Computed values

LDA (VWN) predicts that AgTi3Se6 in P-3m1 has a theoretical band gap of 0.00 eV. DFT-PBE gives Al4P3As in Amm2 a volume of 21.5 Å³ per atom. DFT-PBEsol gives HfGeZrTiO8 in I-4 a hole mass (harmonic mean over directions) of 2.020 m_e. DFT-PBEsol gives MgZn4O5 in Cm a theoretical smallest direct gap of 1.032 eV. Measurements on Zn0.8Mg0.2O (alloy, Fm-3m) find a smallest direct gap of 4.73 eV (film, abstract says band gap). DFT-PBE gives In2AlAsSb2 in Imm2 (-1.5% biaxial strain in the (001) plane) (remark: without LO-TO splitting) a top optical phonon of 312 cm⁻¹. DFT-PBEsol predicts that GeSi5 in Pmma (-2.4% uniaxial strain along [010]) has an energy relative to the unstrained cell of 5.921 meV/atom and a uniaxial stress, positive in tension of -3.866 GPa. DFT-PBEsol gives niobium-tin in Pm-3m (-1.5% biaxial strain in the (111) plane, other dimensions held) (remark: doubtful) a mean Fermi velocity of 3.122 10⁵ m/s. DFT-PBEsol gives K2CuBiF6 in P4/mmm a volume of 18.1 Å³ per atom.